First-principles data

HfGeN₂O (space group #9) | r2SCAN | a-axis lattice constant: 10.18 Å | cell length b: 6.181 Å | c lattice constant: 5.404 Å | crystal density: 5.763 g/cm3 | average nearest-neighbour interatomic distance: 1.824 Å | lattice angle β of the conventional cell: 90.51 °
Zr₂Ti₃VC₆ (space group #123), Nb_{Ti} (site 2 of 2), 1-in-12 replacement | r2SCAN | a-axis lattice constant: 3.163 Å | c lattice constant: 13.26 Å | average bond length at the dopant site (6 nearest neighbors): 2.254 Å | lattice volume change on a per-atom basis: 0.371 %
wurtz-stannite ZnCu2SiS4, substitutional B impurity at the Zn site, substitution level 1/4 | r2SCAN | a-axis lattice constant: 7.354 Å | cell length b: 6.312 Å | c lattice constant: 6.011 Å | average bond length at the dopant site (4 nearest neighbors): 1.993 Å | lattice volume change on a per-atom basis: -2.650 %
ScCuSe2 (space group P3m1), Pb substituting for Cu, 1 in 9 | r2SCAN | a-axis lattice constant: 3.930 Å | c lattice constant: 6.512 Å | average bond length at the dopant site (4 nearest neighbors): 2.797 Å | lattice volume change on a per-atom basis: 4.136 %
WPtCu (space group P4/nmm) | r2SCAN | a-axis lattice constant: 2.754 Å | c lattice constant: 11.22 Å
EuZnSbF (space group #129) | PBEsol | a-axis lattice constant: 4.233 Å | c lattice constant: 9.076 Å | crystal density: 7.313 g/cm3 | average nearest-neighbour interatomic distance: 2.605 Å | min. internuclear distance: 2.503 Å [experimental value: a = 4.285, c = 9.424 Å (powder)]
Zr₂Nb₃Fe (space group #166), Sc_{Nb}, 16.7% Sc substitution | r2SCAN | a-axis lattice constant: 5.688 Å | c lattice constant: 12.00 Å | average bond length at the dopant site (12 nearest neighbors): 2.974 Å | lattice volume change on a per-atom basis: 1.098 %
delafossite ScAgO₂ | r2SCAN | a-axis lattice constant: 3.204 Å | c lattice constant: 18.60 Å [experimental value: a = 3.211, c = 18.538 Å (3-layer polytype, powder)]
TaW6, (10-10) film, about 10 Å thick ({541} on the underlying cubic axes) | PBEsol | a-axis lattice constant: 2.752 Å | cell length b: 11.84 Å | average nearest-neighbour interatomic distance: 2.651 Å | distance between the outermost atomic planes: 9.368 Å
Mn3Co8Si5 (space group Pm-3m), Ni substituting for Mn, 1 in 6 | r2SCAN | a-axis lattice constant: 5.567 Å | average bond length at the dopant site (8 nearest neighbors): 2.395 Å | lattice volume change on a per-atom basis: -0.195 %
Co₆Ni₄ZnSi₁₉ (space group #5) | r2SCAN | a-axis lattice constant: 5.337 Å | cell length b: 26.80 Å | c lattice constant: 5.336 Å
Cu₂CoCrO₄ (space group #12), N_{O} (next to 3 Co and 1 Cu), 1-in-16 replacement | PBEsol | a-axis lattice constant: 4.885 Å | cell length b: 2.885 Å | c lattice constant: 11.37 Å | average bond length at the dopant site (4 nearest neighbors): 1.843 Å | lattice volume change on a per-atom basis: -0.131 %
Mg₂Pt₉Ag (space group #123) | r2SCAN | a-axis lattice constant: 3.952 Å | c lattice constant: 11.78 Å
CoPtNi2 (space group P4/mmm) | PBEsol | a-axis lattice constant: 3.602 Å | c lattice constant: 3.610 Å
Pb3SnS4 (space group Amm2), Br substituting for S (next to 3 Pb and 2 Sn), 1 in 12 | r2SCAN+rVV10 | a-axis lattice constant: 8.439 Å | cell length b: 4.124 Å | c lattice constant: 11.92 Å | average bond length at the dopant site (5 nearest neighbors): 3.122 Å | lattice volume change on a per-atom basis: 2.291 %
In₅NAs₄ (space group #44) | r2SCAN | a-axis lattice constant: 4.151 Å | cell length b: 20.99 Å | c lattice constant: 5.823 Å